Within r2SCAN+rVV10, As₂Se₃SnY₆ (C2/m) is found to have a shear modulus of 49.3 GPa, a Young's modulus of 122 GPa, a Poisson ratio of 0.24, a density of 5.73 g/cm³, a hydrostatic bulk modulus of 76.7 GPa and a universal anisotropy index of 0.86.

Within r2SCAN, Ti4RhAg (P4/mmm) is found to have a shear modulus of 65.7 GPa, a Young's modulus of 171 GPa, a Poisson ratio of 0.30, a density of 6.86 g/cm³, a hydrostatic bulk modulus of 141 GPa and a universal anisotropy index of 0.73.

Ba₆OSi₂ (P2₁/c) was studied in r2SCAN, where its shear modulus equals 12.1 GPa, its Young's modulus equals 30.7 GPa, its Poisson ratio equals 0.27, its density equals 4.39 g/cm³, its hydrostatic bulk modulus equals 22.3 GPa and its universal anisotropy index equals 0.42.

Within r2SCAN, NiPd₃S₄ (P4₂/m) is found to have a shear modulus of 36.9 GPa, a Young's modulus of 101 GPa, a Poisson ratio of 0.37, a density of 6.28 g/cm³, a hydrostatic bulk modulus of 125 GPa and a universal anisotropy index of 0.93.

CuPt₆Y (P4/mmm) was studied in r2SCAN, where its shear modulus equals 67.9 GPa, its Young's modulus equals 184 GPa, its Poisson ratio equals 0.35, its density equals 17.3 g/cm³, its hydrostatic bulk modulus equals 209 GPa and its universal anisotropy index equals 0.47.

AuMg₄Pt₃ (P4/mmm) was studied in r2SCAN, where its shear modulus equals 55.3 GPa, its Young's modulus equals 144 GPa, its Poisson ratio equals 0.30, its density equals 11.5 g/cm³, its hydrostatic bulk modulus equals 123 GPa and its universal anisotropy index equals 0.97.

Within r2SCAN+rVV10, As₄Ba₃Cu₂ (C2/m) is found to have a shear modulus of 29.5 GPa, a Young's modulus of 74.4 GPa, a Poisson ratio of 0.26, a density of 5.90 g/cm³, a hydrostatic bulk modulus of 50.3 GPa and a universal anisotropy index of 0.30.

AlMo₃O₁₄Sr₆ (C2) was studied in r2SCAN+U, where its shear modulus equals 75.4 GPa, its Young's modulus equals 193 GPa, its Poisson ratio equals 0.28, its density equals 5.57 g/cm³, its hydrostatic bulk modulus equals 147 GPa and its universal anisotropy index equals 0.15.

AgAl₄La₂Pt₃ (P4̄m2) was studied in r2SCAN, where its shear modulus equals 24.9 GPa, its Young's modulus equals 69.6 GPa, its Poisson ratio equals 0.40, its density equals 9.00 g/cm³, its hydrostatic bulk modulus equals 115 GPa and its universal anisotropy index equals 1.9.

Within r2SCAN, AgMg₃Sr₄ (P4/mmm) is found to have a shear modulus of 11.7 GPa, a Young's modulus of 30.0 GPa, a Poisson ratio of 0.28, a density of 3.16 g/cm³, a hydrostatic bulk modulus of 22.6 GPa and a universal anisotropy index of 0.96.

Ag₂AlCaF₈ (P2/m) was studied in r2SCAN, where its shear modulus equals 13.4 GPa, its Young's modulus equals 35.4 GPa, its Poisson ratio equals 0.32, its density equals 4.29 g/cm³, its hydrostatic bulk modulus equals 24.3 GPa and its universal anisotropy index equals 9.3.

Within r2SCAN, BaGeIrSn₂ (I4mm) is found to have a shear modulus of 37.2 GPa, a Young's modulus of 95.3 GPa, a Poisson ratio of 0.28, a density of 8.53 g/cm³, a hydrostatic bulk modulus of 72.5 GPa and a universal anisotropy index of 0.03.

Within r2SCAN, Ca₂Ga₇Mg₁₂ (P3̄) is found to have a shear modulus of 26.6 GPa, a Young's modulus of 66.8 GPa, a Poisson ratio of 0.25, a density of 3.22 g/cm³, a hydrostatic bulk modulus of 42.0 GPa and a universal anisotropy index of 2.6.

As measured, SrSiO3 (Pm-3m) has a bulk modulus of 211 GPa (diamond-anvil cell P-V data). As measured, SrSiO3 (monoclinic, C2/c) has a density of 3.65 g/cm³. Within r2SCAN, strontium metasilicate (Pna2₁) is found to have a shear modulus of 22.1 GPa, a Young's modulus of 59.4 GPa, a Poisson ratio of 0.34, a density of 3.18 g/cm³, a hydrostatic bulk modulus of 62.0 GPa and a universal anisotropy index of 3.4.

Within r2SCAN+U, Cr₃Mg₃O₈ (R3̄m) is found to have a shear modulus of 81.8 GPa, a Young's modulus of 213 GPa, a Poisson ratio of 0.30, a density of 4.09 g/cm³, a hydrostatic bulk modulus of 178 GPa and a universal anisotropy index of 0.66.

Within r2SCAN, InLa₂N (Cmcm) is found to have a shear modulus of 32.2 GPa, a Young's modulus of 83.8 GPa, a Poisson ratio of 0.30, a density of 6.91 g/cm³, a hydrostatic bulk modulus of 69.9 GPa and a universal anisotropy index of 1.3.

PRuSc₂ (Amm2) was studied in r2SCAN, where its shear modulus equals 46.2 GPa, its Young's modulus equals 123 GPa, its Poisson ratio equals 0.33, its density equals 5.26 g/cm³, its hydrostatic bulk modulus equals 119 GPa and its universal anisotropy index equals 0.88.

Within r2SCAN, Cu₃PSSe₃ (Cm) is found to have a shear modulus of 31.6 GPa, a Young's modulus of 83.3 GPa, a Poisson ratio of 0.32, a density of 5.21 g/cm³, a hydrostatic bulk modulus of 75.9 GPa and a universal anisotropy index of 0.83.

Within r2SCAN+rVV10, Cs₂GdNaP₂ (Ibam) is found to have a shear modulus of 11.5 GPa, a Young's modulus of 29.9 GPa, a Poisson ratio of 0.30, a density of 4.21 g/cm³, a hydrostatic bulk modulus of 24.7 GPa and a universal anisotropy index of 0.90.

Within r2SCAN, BaP₂V₂ (I4/mmm) is found to have a shear modulus of 43.8 GPa, a Young's modulus of 110 GPa, a Poisson ratio of 0.25, a density of 4.95 g/cm³, a hydrostatic bulk modulus of 73.0 GPa and a universal anisotropy index of 0.42.

CIn₂PZr₄ (P3̄m1) was studied in r2SCAN, where its shear modulus equals 70.4 GPa, its Young's modulus equals 175 GPa, its Poisson ratio equals 0.24, its density equals 6.66 g/cm³, its hydrostatic bulk modulus equals 114 GPa and its universal anisotropy index equals 0.07.

Within r2SCAN, IrMn₂Ti₃ (P4/mmm) is found to have a shear modulus of 76.9 GPa, a Young's modulus of 201 GPa, a Poisson ratio of 0.31, a density of 9.00 g/cm³, a hydrostatic bulk modulus of 174 GPa and a universal anisotropy index of 0.64.

Within r2SCAN+rVV10, La₄MgTe₇ (Cm) is found to have a shear modulus of 20.3 GPa, a Young's modulus of 53.0 GPa, a Poisson ratio of 0.30, a density of 5.90 g/cm³, a hydrostatic bulk modulus of 45.1 GPa and a universal anisotropy index of 0.41.

Fe₄PdW (F4̄3m) was studied in r2SCAN, where its shear modulus equals 98.3 GPa, its Young's modulus equals 251 GPa, its Poisson ratio equals 0.28, its density equals 11.2 g/cm³, its hydrostatic bulk modulus equals 186 GPa and its universal anisotropy index equals 0.50.